DFT results

wolframite-type MgMoO₄ in P2/c
functional: r2SCAN+rVV10
atomic volume: 10.8 A^3/atom
observed: MgMoO4 (C2/m): volume 13.23 Å³/atom (293 K, diffraction)

K₃SrNiGe in P4/nmm
functional: DFT-r2SCAN
atomic volume: 46.5 A^3/atom

Zr₄C₂NH in R3̄m
functional: r2SCAN+rVV10
atomic volume: 12.6 A^3/atom

Pd₃Si in R3̄c
functional: DFT-PBEsol
atomic volume: 14.0 A^3/atom

Li2LaPd2 in I4/mmm
functional: DFT-r2SCAN
atomic volume: 19.6 A^3/atom

TbNi₂Ge₂ in I4/mmm
functional: DFT-r2SCAN
atomic volume: 15.9 A^3/atom

InNb₂S₄ in R3̄m
functional: r2SCAN+rVV10
atomic volume: 19.9 A^3/atom

GeICl in Pnma
functional: r2SCAN+rVV10
atomic volume: 30.2 A^3/atom

LiTlTe in P4/nmm
functional: r2SCAN+rVV10
atomic volume: 28.1 A^3/atom

SrAlSi₃ in I4mm
functional: DFT-PBEsol
atomic volume: 19.9 A^3/atom

CsHBr₄ in Cm
functional: DFT-r2SCAN
atomic volume: 33.7 A^3/atom

SbOF in Pca2₁
functional: r2SCAN+D4
atomic volume: 15.8 A^3/atom
observed: SbOF (Pnma): volume 16.62 Å³/atom (diffraction)

Hg₄SbTe₃ in P4̄3m
functional: r2SCAN+rVV10
atomic volume: 34.3 A^3/atom

LuPtSi in F-43m
functional: DFT-r2SCAN
atomic volume: 20.3 A^3/atom

Zr₃In in I4/mmm
functional: DFT-r2SCAN
atomic volume: 22.5 A^3/atom
observed: Zr3In (Pm-3m): volume 22.18 Å³/atom (diffraction)

K₂SnS₃ in Cmcm
functional: r2SCAN+rVV10
atomic volume: 28.6 A^3/atom

Rb₃BrF in P3m1
functional: optB86b-vdW
atomic volume: 39.2 A^3/atom

MoC in I4₁md
functional: DFT-r2SCAN
atomic volume: 10.3 A^3/atom

NaTaCl₆ in P4₂/mcm
functional: DFT-r2SCAN
atomic volume: 26.5 A^3/atom
observed: NaTaCl6 (P21/c): volume 26.33 Å³/atom (diffraction)

Cu₂TlIn₆Bi in P4mm
functional: DFT-r2SCAN
atomic volume: 24.9 A^3/atom

Na2ZnSnSe4 in I-4
functional: r2SCAN+rVV10
atomic volume: 27.5 A^3/atom

LiNi₂B₂ in I4₁/amd
functional: DFT-r2SCAN
atomic volume: 9.4 A^3/atom

CsPd₃B in P6/mmm
functional: DFT-r2SCAN
atomic volume: 21.8 A^3/atom

TiWC₂ in P6₃/mmc
functional: DFT-r2SCAN
atomic volume: 10.5 A^3/atom

TlAlS₂ in Pnma
functional: r2SCAN+rVV10
atomic volume: 24.7 A^3/atom

KGe7As8P3 in Pmc21
functional: r2SCAN+rVV10
atomic volume: 27.6 A^3/atom

KLi2ZrP2 in P-3m1
functional: r2SCAN+rVV10
atomic volume: 22.9 A^3/atom

Na4GaGe in P4/nmm
functional: DFT-r2SCAN
atomic volume: 29.8 A^3/atom

InAlO₃ in P6₃/mmc
functional: DFT-HSE06
atomic volume: 10.8 A^3/atom

ThOs(CN)₆ in P312
functional: r2SCAN+rVV10
atomic volume: 18.8 A^3/atom

TaNbO₄Br₂ in Cm
functional: HSE06+D3
atomic volume: 17.7 A^3/atom

NaTl₂GaF₆ in R3̄m
functional: DFT-r2SCAN
atomic volume: 15.4 A^3/atom